Computed values

We ran r2SCAN meta-GGA on the (001) face of HfWO4 (space group P2_1) (15.6 Å slab) (remark: doubtful: it includes the strain energy of another functional's geometry) and found that its E_surf is 2.43 J/m^2.
We ran BLYP on the (010) face of Ta2TiC3 (space group Immm) (8.9 Å slab) (remark: doubtful: it includes the strain energy of another functional's geometry) and found that its E_surf is 1.06 J/m^2.
When PtGe4 (space group P4/nbm) is calculated with rev-vdW-DF2, the ΔEf is -0.10 eV atom⁻¹.
We ran HSE06@PBE on the (010) face of SnSiO4 (space group Cmmm) (9.7 Å slab) and found that its calculated smallest valence-to-conduction band gap at the same k-point is 3.248 eV.
We ran PBEsol+D3(BJ) on the (11-20) surface of CuPt-ordered InGaP2 (space group R3m) (4.0 Å film) and found that its calculated energy band gap is 1.80 eV. Experimentally, bulk Ga0.5In0.5P (CuPt-ordered, R3m) has a band gap of 1.85 eV (298 K, ordered alloy, smallest gap observed).
We ran DFT (PBEsol) on the (010) face of Nb2AsP (space group Pc) (14.3 Å slab) and found that its average nearest-neighbor distance ⟨dNN⟩ is 2.509 angstrom, its film thickness (nucleus to nucleus) is 13.48 angstrom and its separation of the closest pair of atoms is 2.382 angstrom.
We ran TPSS on TaNbCN (space group R3m) and found that its density of electronic states g(E) within roughly 0.4 eV on either side of the Fermi level is 0.299 states/eV per atom.
We ran DFT (PBE) on Zn4TeS3 (space group P-43m) and found that its average volume per atom is 22.3 Å³/atom.
When W2MoGe2Si4 (space group Fmm2) is calculated with r2SCAN meta-GGA, the density of electronic states g(E) within roughly 0.4 eV on either side of the Fermi level is 0.129 states/eV per atom.
When a neutral P monovacancy in Cs3P2Cl9 (space group P-3m1) (supercell size: 28 atoms) is calculated with HSE06 hybrid DFT, the calculated widest gap in the density of states around EF is 2.408 eV, the calculated energy of the lowest unoccupied state relative to the highest occupied state is 0.000 eV and the maximum local spin moment is 0.316 μ_B.
When Ti3NbC2 (space group Imm2) is calculated with PET-MAD-S 1.6 (machine-learned potential), the G_VRH is 59.08 GPa, the Young's modulus (Voigt–Reuss–Hill average) is 157.3 GPa and the Poisson's ratio (Voigt–Reuss–Hill average) is 0.331.
When the (001) face of δ′-Ti2N (8.8 Å slab) is calculated with DFT (PBE), the density of electronic states g(E) within roughly 0.2 eV on either side of the Fermi level is 0.583 states/eV per atom.
We ran revPBE on the (111) surface of Mo (space group Im-3m) (4.6 Å film) (remark: doubtful) and found that its density of electronic states g(E) within roughly 0.2 eV on either side of the Fermi level is 0.708 states/eV per atom.
When a freestanding sheet of rhombohedral BN (5L) is calculated with PBE0@PBE, the calculated energy band gap is 5.98 eV. Experimentally, BN (R3m) has an optical gap of 6.15 eV (film, 1 layer, 4 K, deep-UV reflectance contrast).
We ran PBEsol+D3 on Sb substituting for Sn in SnSi5C6 (space group P3m1) (on 1 of 4 sublattice sites) (remark: doubtful: it includes the strain energy of another functional's geometry) and found that its substitutional energy is 1.26 eV.
When a neutral Ir-on-Pt antisite (next to 2 Pd, 2 Pt and 6 Si) in IrPt2PdSi4 (space group Pm) (32-atom cell) is calculated with r2SCAN meta-GGA, the density of electronic states g(E) within roughly 0.4 eV on either side of the Fermi level is 0.212 states/eV per atom.
When Ga substituting for Si (next to 4 Ge) in Ge3Si2C (space group P3m1) (1 in 8) is calculated with PET-OMat-S (machine-learned potential), the substitutional energy is 0.26 eV.
We ran DFT (PBEsol) on NbW2Mo (space group Pmmm) and found that its lattice parameter a is 3.172 angstrom, its b-axis length is 4.473 angstrom and its c-axis length is 4.503 angstrom.
We ran r2SCAN meta-GGA on K2BrCl (space group P4/mmm) and found that its ε∞ (isotropic average) is 2.344, its zero-frequency electronic refractive index (directional average) is 1.531 and its linear birefringence (e-ray index minus o-ray index) is -0.003.
We ran DFT (PBEsol) on Ga2NAs (space group R3m) and found that its ΔEf is -0.11 eV atom⁻¹.
When a freestanding sheet of Sb2Te3 (space group R-3m) (2L) is calculated with WC, the ionization potential is 4.72 eV.
We ran DFT (PBEsol) on the (110) face of LiTiO2 (space group P4/mmm) (10.5 Å slab) and found that its E_surf is 0.99 J/m^2.
We ran DFT (PBE) on the (11-20) face of CuInO2 (space group R3m) (3.5 Å slab) and found that its average nearest-neighbor distance ⟨dNN⟩ is 1.961 angstrom, its film thickness (nucleus to nucleus) is 2.192 angstrom and its separation of the closest pair of atoms is 1.887 angstrom.
When the (11-20) surface of MgZnTe2 (space group P3m1) (4.4 Å film) is calculated with HSE06@PBE, the EA is 2.72 eV.